AlB2-type tungsten diboride by PET-OMat-S (machine-learned potential) -> bulk modulus 266 GPa; vs observed: WB2 (P63/mmc): bulk modulus 349 GPa (powder, ultrasonic)
monoclinic Ir$_2$PdPtSi$_4$ [Pm] by PET-MAD-S 1.6 (machine-learned potential) -> lowest optical phonon at the zone centre (negative if imaginary) 73.69 cm⁻¹
TiSSe, sheet, on the lattice of SnSSe by HSEsol -> calculated smallest direct gap 1.064 eV
tetragonal Al$_2$Cu$_2$Li [P4/nmm] by SevenNet-l3i5 (machine-learned potential) (remark: without LO-TO splitting) -> top optical phonon 367 cm-1